Calculated properties

Within DFT-r2SCAN, the tetragonal lead tin selenide PbSnSe2 (100) surface (P4/nmm, #129) (6.5 Å slab) is found to have an electron affinity of 3.97 eV.
the lonsdaleite Ge (0001) surface (6.7 Å film with H-terminated surfaces) was studied in DFT-PBEsol, where its electron affinity equals 4.00 eV.
Within PBE+D4, the (10-10) surface of wurtzite ZnO (P63mc) (5.6 Å film) is found to have an electron affinity of 4.51 eV. In the lab, it shows an electron affinity of 4.6 eV ((10-10) face).
the antifluorite PtK2Cl6 (111) surface (17.3 Å slab) was studied in DFT (LDA), where its electron affinity equals 5.08 eV.
Within RPBE, the orthorhombic cadmium mercury zinc telluride CdHgZnTe3 (100) surface (Imm2, #44) (9.0 Å slab) is found to have an electron affinity of 3.52 eV.
Within DFT-PBE, the rhombohedral YOF (0001) surface (R-3m, #166) (12.5 Å slab) is found to have an electron affinity of 1.55 eV.
the rhombohedral Cs2ClI (10-10) surface (R-3m, #166) (10.1 Å slab) was studied in PBE0@PBE, where its electron affinity equals 1.15 eV.
The (0001) surface of Sn (P63/mmc) (7.5 Å film, hydrogen-capped) was studied in DFT-PBEsol, where its electron affinity equals 4.37 eV.
Within HSE06@PBE, a two-dimensional (2D) nanosheet of 1T-HfS2 (P-3m1, #164) (number of layers: 3) is found to have an electron affinity of 4.78 eV.
the wurtzite AlAs (10-10) surface (10.5 Å slab) was studied in DFT-PBE, where its electron affinity equals 3.77 eV. Experiment gives AlAs (F-43m) an electron affinity of 3.5 eV (approximate value).
Within DFT-PBEsol, the tetragonal Zn4Se2TeS (100) surface (I-42m, #121) (8.5 Å slab) is found to have an electron affinity of 4.16 eV.
The (001) surface of rock-salt NaF (Fm-3m) (11.3 Å film) was studied in HSE06@PBE, where its electron affinity equals 0.81 eV.